Simulation summary

Calculations on rhombohedral In₂Ga₂AlSb₅ (R3m, No. 160) with PBE (remark: without LO-TO splitting) yield a highest optical phonon frequency at Γ of 301 1/cm. With rSCAN, we obtain for Ga2TeSe (R3m) (remark: doubtful: it includes the strain energy of another functional's geometry) a formation enthalpy of -0.54 eV per atom. As measured, unstrained SiC (R3m) has a volume of 10.33 Å³/atom (diffraction). With PBE, we obtain for orthorhombic silicon carbide (Pmm2, No. 25) (ε_biax = +1.2% in the (010) plane) an atomic volume of 10.9 Å³ per atom. Calculations on rhombohedral GeSi₇ (R3m, No. 160) with LDA yield an atomic volume of 20.1 Å³ per atom. Calculations on trigonal CdMgTe₂ (P3m1, No. 156) with PBE yield an atomic volume of 35.4 Å³ per atom. Calculations on a 2D slab of molybdenum disulfide (in-plane uniaxial ε = -0.8%, ⊥ shortest lattice translation) with HSE06 yield an electron affinity (EA) of 4.13 eV. With PW91, we obtain for orthorhombic Fe₂Co₃Au₃ (Pmmm, No. 47) (under 8 GPa pressure) a theoretical band gap of 0.00 eV. Calculations on monoclinic HfTiV₂O₈ (Pm, No. 6) with PET-OMat-S (machine-learned potential) yield an atomic volume of 17.7 Å³ per atom. Measurements on BaTiO3 (Amm2) find a volume of 12.87 Å³/atom (diffraction). Calculations on orthorhombic barium titanate with PBE yield an atomic volume of 13.5 Å³ per atom. Calculations on trigonal HgCd₃S₃Se (P3m1, No. 156) with PET-OMat-S+D3(BJ) (machine-learned potential) yield an elastic stiffness c44 of 13.55 GPa. Calculations on monoclinic RuCo₃N (C2, No. 5) with PBEsol (remark: doubtful: it includes the strain energy of another functional's geometry) yield a formation enthalpy of 0.26 eV per atom. With MACE-MPA-0 (machine-learned potential), we obtain for orthorhombic CoNi (Imma, No. 74) an atomic volume of 11.0 Å³ per atom. With vdW-DF2, we obtain for O3-sodium cobalt oxide (R3̄m, No. 166) an atomic volume of 10.2 Å³ per atom. Calculations on Zn7SSe6 (Imm2) with PBEsol yield a lattice parameter a of 3.961 angstrom, a length of lattice vector b of 27.73 angstrom, a unit cell dimension c of 5.594 angstrom, a D_calc of 5.209 g/cm^3 and a ⟨dNN⟩ of 2.407 angstrom. Calculations on a sheet of ZrSe2 with GFN1-xTB (tight binding) yield a theoretical smallest valence-to-conduction band gap at the same k-point of 0.676 eV. Experiment gives BiOBr (P4/nmm) a volume of 20.64 Å³/atom (diffraction). With CHGNet 0.3.0+D3(BJ) (machine-learned potential), we obtain for tetragonal BiOBr (P4/nmm) an atomic volume of 20.7 Å³ per atom. With PBEsol, we obtain for tetragonal BaBiO₂Br (I4mm, No. 107) an atomic volume of 22.3 Å³ per atom. Calculations on monoclinic Ta₂NbVO₁₀ (Pm, No. 6) (uniaxial strain ∥ [100]: +3%) with r2SCAN yield a uniaxial stress σ (positive in tension) of 4.987 GPa. With MACE-MPA-0 (machine-learned potential), we obtain for orthorhombic In₃GaPSb₃ (Pmm2, No. 25) (ε_biax = +1.5% in the (001) plane) an atomic volume of 32.3 Å³ per atom. Calculations on orthorhombic SbBN₂ (Pmmn, No. 59) (under 3 GPa pressure) with MS2 yield an electronic density of states near the Fermi level (within about 0.2 eV) of 0.248 states/eV per atom. With PET-OMat-S (machine-learned potential), we obtain for ThV2H2 (P6/mmm) a formation enthalpy of 0.04 eV per atom. With MACE-MPA-0 (machine-learned potential), we obtain for CuPt-ordered GaAlAs2 (R3m) (at 1 GPa) an atomic volume of 23.2 Å³ per atom. Calculations on monoclinic Mg₇CdO₈ (P2/m, No. 10) with PBE yield a theoretical band gap of 2.96 eV. Experimentally, Al (Fm-3m) has a shear modulus of 26.2 GPa (fcc, 99.996 mass% purity), a Young's modulus of 72 GPa (fcc, 293 K), a C11 of 108 GPa (fcc, single crystal, 298 K) and a C12 of 62 GPa (fcc, single crystal, 298 K). Calculations on aluminum with PBE yield an electronic density of states near the Fermi level (within about 0.2 eV) of 0.388 states/eV per atom, a Fermi velocity averaged over the Fermi surface of 14.99 10⁵ m/s, a Voigt–Reuss–Hill shear modulus of 32.38 GPa, an E_VRH of 85.38 GPa, an elastic stiffness c11 of 115.2 GPa and an elastic stiffness c12 of 60.07 GPa. Experimentally, Ge (Fd-3m) has a density of 5.33 g/cm³ (300 K, intrinsic) and a = 5.66 Å (298 K). Calculations on germanium with r2SCAN yield a D_calc of 5.282 g/cm^3, a ⟨dNN⟩ of 2.457 angstrom, a lattice parameter a of 5.674 angstrom and a mean bond length between the Ge site and its 4 nearest neighbours of 2.457 angstrom. Experiment gives CeO2 (Fm-3m) a formation enthalpy of -1090.3 kJ/mol (fluorite, 298.15 K). Calculations on ceria (CeO2) (Fm-3m) with PBEsol yield a formation enthalpy of -3.46 eV per atom. Calculations on monoclinic VNi₃Si₄ (Pm, No. 6) with PBEsol yield a formation enthalpy of -0.47 eV per atom. Calculations on orthorhombic Fe₃CoB₂ (Fmm2, No. 42) (ε_biax = +0.8% in the (010) plane) with LDA yield a longest B–neighbour distance in the first coordination sphere of 2.129 angstrom and an εzz (z normal to the (010) plane) of -0.555 %. With PBEsol, we obtain for SnSi4C5 (R3m) (-1.5% biaxial strain in the (10-10) plane) an atomic volume of 11.1 Å³ per atom. Calculations on ScTaCO (P-6m2) with MACE-MPA-0 (machine-learned potential) yield a formation enthalpy of -1.57 eV per atom. Calculations on tetragonal scandium niobate (P4̄m2, No. 115) (under 20 GPa pressure) with PBEsol yield an atomic volume of 9.5 Å³ per atom. Calculations on tetragonal AgLiZnS₂ (I4̄m2, No. 119) with PBEsol yield a formation enthalpy of -0.47 eV per atom.